Simulation summary

formula	symmetry	system	method	remark	result	measured
CoTiSi	P-62m, no. 189	-3% biaxial strain in the (0001) plane	PET-OMat-S (machine-learned potential)	-	mean atomic volume 12.6 A^3/atom	-
zirconium orthogermanate	P-421m, no. 113	-	DFT-PBE	-	lowest Γ-point phonon frequency excluding acoustic modes (imaginary reported as negative) 82.50 cm^-1	-
γ-lithium orthophosphate	-	-1% biaxial strain in the (001) plane	PBEsol+D3	-	calculated lowest direct band-gap energy E_dir 5.898 eV	unstrained Li3PO4 (γ, Pnma): band gap 8.0 eV (single crystal)
HfZr3O8	P-4m2	+2.4% uniaxial strain along [110]	AM05	-	strain energy 8.002 meV/atom; longitudinal stress in uniaxial tension (+) or compression (−) 10.01 GPa	-
HfZrTi2O8	Pmm2	at 7.5 GPa	TPSS	-	calculated lowest direct band-gap energy E_dir 2.429 eV	-
Ni5PtCoFe7	P4mm, no. 99	-	PET-OMat-S (machine-learned potential)	-	elastic stiffness coefficient c44 128.5 GPa; ν_VRH 0.220; longitudinal wave velocity of the polycrystalline aggregate 5.097 km s⁻¹; isotropic aggregate V_S 3.053 km s⁻¹; Debye temperature from elastic constants 446.2 K	-
ordered W0.75Mo0.25O3	Pmm2, no. 25	+1.6% biaxial strain in the (001) plane	DFT-PBEsol	-	cell parameter a 5.385 Å; b lattice parameter 10.78 Å; lattice parameter c 3.904 Å; calculated density 6.152 g/cm3; average nearest-neighbour interatomic distance 1.835 Å; distance from tungsten to the closest atom in its first coordination shell 1.764 Å	-
ZnSnO2	-	freestanding sheet	DFT (r2SCAN)	-	average nearest-neighbour interatomic distance 2.020 Å; vertical distance between the top and bottom atoms 4.328 Å; cell parameter a 3.279 Å; mean bond length between the O site and its 3 nearest neighbours 2.020 Å	-
Mo2W5	Fmmm, no. 69	-	PET-OMat-S (machine-learned potential)	-	enthalpy of formation 0.00 eV atom⁻¹	-
In5P2As3	Imm2	-	GFN1-xTB (tight binding)	-	lowest Γ-point phonon frequency excluding acoustic modes (imaginary reported as negative) 14.63 cm^-1	-
HgCdSTe	P3m1, no. 156	-1.5% biaxial strain in the (0001) plane	Stillinger-Weber (force field)	-	strain energy 3.683 meV/atom; half-trace of the in-plane stress tensor (compression negative) -1.350 GPa	-
TaVCSi	R3m, no. 160	-	DFT (LDA)	-	mean atomic volume 12.4 A^3/atom	-
h-boron nitride	-	-	GFN1-xTB (tight binding)	-	mean atomic volume 9.2 A^3/atom	volume 9.04 Å³/atom (diffraction)
Tl2Sr2NP	Pmmm, no. 47	-	PET-OMat-S (machine-learned potential)	-	enthalpy of formation -0.08 eV atom⁻¹	-
ZnCo2As	Fm-3m, no. 225	-	DFT-PBEsol	without LO-TO splitting	highest-frequency Γ mode without LO–TO splitting 229 cm^-1	-
In2YLuO6	Imm2, no. 44	-	DFT (r2SCAN)	-	m_e* 0.38 m_0	-
SnPb4S4Te	R3m, no. 160	+4.5% uniaxial strain along [010], other dimensions held	LDA (VWN)	doubtful: the gap is so narrow that the bands may be crossed or inverted	calculated lowest direct band-gap energy E_dir 0.254 eV	-
Na3OCl	Pm-3m	+1% biaxial strain in the (111) plane	DFT (LDA)	-	harmonic mean of the directional hole effective masses 1.658 m_0; strain energy 0.777 meV/atom; half-trace of the in-plane stress tensor (compression negative) 0.728 GPa	-
CrBr2	P-1	+1% biaxial strain in the (001) plane, other dimensions held	DFT (LDA)	-	net magnetic moment μ 0.00 μB per atom	-
ZrHfAl4C5	R3m, no. 160	-1% biaxial strain in the (11-20) plane	DFT-PBE	-	cell parameter a 3.322 Å; lattice parameter c 40.66 Å; calculated density 5.570 g/cm3; average nearest-neighbour interatomic distance 2.076 Å; distance from carbon to the closest atom in its first coordination shell 1.933 Å; maximum distance from C to its first-shell neighbors 2.380 Å	-
SnSi2Ge3	P3m1	+2.4% uniaxial strain along [1-100]	DFT-PBEsol	-	mean transverse strain ε_trans -0.518 %	-
Ni4AuCuSn2	Amm2	-	SevenNet-l3i5 (machine-learned potential)	-	mean atomic volume 14.2 A^3/atom	-
AlSb	F-43m	+1% biaxial strain in the (111) plane	DFT-PBEsol	doubtful	m_e* 0.16 m_0	unstrained AlSb (F-43m): electron mass 0.39 m_e (300 K)
CrK3F6	Fm-3m, no. 225	-	DFT-PBEsol	-	enthalpy of formation -2.79 eV atom⁻¹	CrK3F6 (phase not stated): formation enthalpy -2977 kJ/mol